Within r2SCAN+SOC, HfTi2AlN (Cmcm) is found to have a density of states within about 0.4 eV of the Fermi level of 0.519 states/eV per atom. Within PBEsol, the (100) surface of InGa2Al2P5 (I-4m2) (7.8 Å film) is found to have an electron affinity of 4.30 eV. Within HSE06, MgCdTe2 (Fdd2) is found to have a computed band gap of 2.38 eV. the half-Heusler HfPtPb(110) surface (F-43m) (d_slab = 4.5 Å) was studied in vdW-DF-C09 (remark: doubtful: it includes the strain energy of another functional's geometry), where its surface energy equals 1.63 J/m2. A neutral Ti vacancy in a sheet of ZrTi2SnSe8 (supercell of 24 atoms) was studied in PBEsol (remark: doubtful: this method may have relaxed the cell to another structure than the given one), where its ionization energy equals 5.74 eV. Within PBEsol, the (110) surface of Ti5WCo4 (P4/mmm) (6.4 Å film) is found to have a surface energy of 2.31 J/m2. Ga4Al3P7 (I-4m2) was studied in LDA (remark: doubtful: it includes the strain energy of another functional's geometry), where its formation energy equals -0.49 eV/atom. the Ag2HgSiSe3Te(010) surface (Cm) (d_slab = 16.7 Å) was studied in r2SCAN+SOC (remark: doubtful: it includes the strain energy of another functional's geometry), where its surface energy equals 0.26 J/m2. Ta at the Li position in ilmenite-type LN (1-in-8 replacement) was studied in M05-2X (remark: doubtful), where its computed widest gap near the Fermi level equals 4.014 eV. Experiment gives undoped LiNbO3 (ferroelectric, congruent, R3c) an optical gap of 3.94 eV (UV-VIS absorption). Within r2SCAN+rVV10, Fe5Co3Pt8 (Pm) is found to have a density of states within about 0.4 eV of the Fermi level of 0.544 states/eV per atom, a spin polarisation near the Fermi level of -46.22 % and a largest spin moment on one atom of 3.381 μB. A neutral Nb-on-Ti antisite (site 3 of 3) in NbTi3O8 (Pmm2) (supercell of 24 atoms) was studied in OFR2, where its density of states within about 0.4 eV of the Fermi level equals 0.523 states/eV per atom. A neutral H interstitial defect in Ga9NAs8 (P31m) (36-atom supercell, referenced to the pure elements) was studied in HSE06 (remark: doubtful: it includes the strain energy of another functional's geometry), where its formation energy equals 0.64 eV. Within HSE06+D3(BJ), a free-standing 2D crystal of AsP (C2/m) (1-layer-thick film) is found to have a computed smallest direct gap of 2.580 eV. Experimentally, bulk AsP (alloy, Cmce) has a band gap of 0.23 eV (FTIR absorption). LiH3SO (C2/m) was studied in r2SCAN+D3(BJ), where its hole mass (harmonic mean over directions) equals 1.547 m_e. Within PBEsol, O at the F position in SrMoF6 (Fm-3m) (1-in-24 replacement) is found to have a lattice constant a of 8.686 Å, a mean distance from the doped site to its nearest neighbour of 1.699 Å and a change in volume per atom of -0.314 %. Within PBEsol+D3(BJ), ZnCd3SSe2Te (Amm2) (remark: doubtful: it includes the strain energy of another functional's geometry) is found to have an energy of mixing from Cd4SSe2Te and Zn4SSe2Te in the Amm2 structure of 39.92 meV/atom. Pt4Ni5 (I4/mmm) was studied in PBEsol, where its density of states within about 0.2 eV of the Fermi level equals 1.646 states/eV per atom, its spin polarisation near the Fermi level equals -52.51 %, its shear modulus (Hill average) equals 98.51 GPa, its Young's modulus (Hill average) equals 261.1 GPa, its elastic constant C11 equals 400.8 GPa and its elastic constant C12 equals 139.3 GPa. Within r2SCAN, a sheet of CaMnCl4 is found to have an ionization energy of 7.05 eV. Mn at the Ag position in silver indium diselenide (R-3m) (25% Mn-doped) was studied in BLYP (remark: doubtful: the moment doesn't fit the electron count, so bands are partly filled on this k-mesh), where its net spin moment of the cell equals 4.755 μB and its largest spin moment on one atom equals 4.428 μB. Ti4Mo (P-1) was studied in r2SCAN, where its lattice constant a equals 4.354 Å, its lattice constant b equals 4.717 Å and its lattice constant c equals 8.418 Å. Within PET-OMat-S (machine-learned potential), Mg2Cd2S3Se (P4/mmm) is found to have a shear modulus (Hill average) of 38.17 GPa, a Young's modulus (Hill average) of 96.39 GPa, an elastic constant C11 of 119.5 GPa, an elastic constant C12 of 40.64 GPa, an elastic constant C13 of 41.73 GPa and an elastic constant C33 of 121.7 GPa. W substituting for Ta in CuTa2O6 (Immm) (1 in 8) was studied in PBEsol, where its net spin moment of the cell equals 3 μB and its largest spin moment on one atom equals 0.485 μB. Within PET-OMat-S (machine-learned potential), a neutral vanadium-on-Cu antisite in VAu6Cu (Pmmm) (32-atom supercell, referenced to the pure elements) is found to have a formation energy of 0.61 eV. the Ba6NO3F2(010) surface (C2/m) (d_slab = 5.9 Å) was studied in vdW-DF3-opt2, where its density of states within about 0.2 eV of the Fermi level equals 0.349 states/eV per atom.